NbZrHf₂N₄ (P6̄m2, hexagonal) by DFT (r2SCAN) -> volume 11.4 Å3/atom
CsAgO (Cmcm) by MACE-MPA-0 (machine-learned potential) -> volume 30.7 Å3/atom; vs lab value: CsAgO (I4/m): volume = 27.01 Å³/atom (diffraction)
AlBiPAs (P3m1, trigonal) by TPSS -> volume 28.1 Å3/atom
TlNaSe₂ (I4̄m2, tetragonal) by DFT (PBEsol) -> volume 25.0 Å3/atom
ordered Sc₀.₅Al₀.₅N (P4/mmm, tetragonal), at 9 GPa by DFT (PBE) -> volume 9.8 Å3/atom
NiSi₂ (Fm3̄m, cubic), -1.5% biaxial strain in the (001) plane by GFN1-xTB (tight binding) -> volume 15.0 Å3/atom; vs lab value: unstrained NiSi2 (Fm-3m): volume = 13.17 Å³/atom (diffraction)
inverse Heusler CoMn₂Sb by DFT (PBEsol) -> volume 12.8 Å3/atom
Ga4PAs3 (R3m), -0.5% biaxial strain in the (0001) plane by GFN1-xTB (tight binding) -> volume 23.4 Å3/atom
beta′-RuTa, +1.2% uniaxial strain along [100] by WC -> volume 15.7 Å3/atom; vs lab value: unstrained RuTa (P4/mmm): volume = 15.79 Å³/atom (diffraction)
In₃PAs₂ (C222₁, orthorhombic) by rev-vdW-DF2 -> volume 28.6 Å3/atom
rock-salt TiN (Fm-3m), -2.4% uniaxial strain along [111] by SevenNet-0 (machine-learned potential) -> volume 9.5 Å3/atom; vs lab value: unstrained TiN (Fm-3m): volume = 9.51 Å³/atom (diffraction)
ordered Cs₀.₅K₀.₅YCdN₂ (I4̄2m, tetragonal) by PET-MAD-S 1.6 (machine-learned potential) -> volume 23.9 Å3/atom